First-principles data

Co3CuNi4 (Cm), -1.5% biaxial strain in the (001) plane / PBEsol / magnetic moment 0.91 μB/atom
Na2CaBe2F8 (R-3m) / mBJ (remark: doubtful) / electron effective mass 7.89 m_e
CrPt2In (P4/mmm), biaxial ε_∥ = +2.4%, (001) plane / r2SCAN / volume 16.6 Å³/atom
UAu2 (P6/mmm) / PBEsol+SOC (remark: not the ground state) / density of states within about 0.2 eV of the Fermi level 1.809 states/eV per atom / largest spin moment on one atom 1.910 μB / largest orbital moment on one atom, in size 1.319 μB [expt.: ordered moment 1 μB (for U, 2 K, magnetometry and neutron diffraction)]
Mn2Cr3GaS8 (R-3m) / r2SCAN (remark: not the ground state) / elastic constant C44 32.14 GPa / largest spin moment on one atom 4.300 μB / Poisson's ratio (Hill average) 0.319 / longitudinal speed of sound in a polycrystal 6.082 km/s / transverse speed of sound in a polycrystal 3.139 km/s / elastic Debye temperature 394.2 K
C6H8Cl2N2Pt (P2/c) / rMS-RPBEl (remark: doubtful: it includes the strain energy of another functional's geometry) / formation energy -0.13 eV/atom
Ag2Co2TeO6 (C2/m) / HSE06 / calculated band gap 2.10 eV
CsSiN (P4/nmm) / LDA / formation energy -0.02 eV/atom
MgAg3 (Pmmn) / TM (remark: doubtful: it includes the strain energy of another functional's geometry) / formation energy -0.12 eV/atom
Zr2Sn (Pnma) / OFR2 / density of states within about 0.4 eV of the Fermi level 0.854 states/eV per atom / energy relative to the I4/mcm structure -40.54 meV/atom
LaTlS2 (R-3m) / mBJ / electron effective mass 4.84 m_e
SnPd2SbBi2 (Cm) / PBEsol (remark: doubtful) / density of states within about 0.2 eV of the Fermi level 0.473 states/eV per atom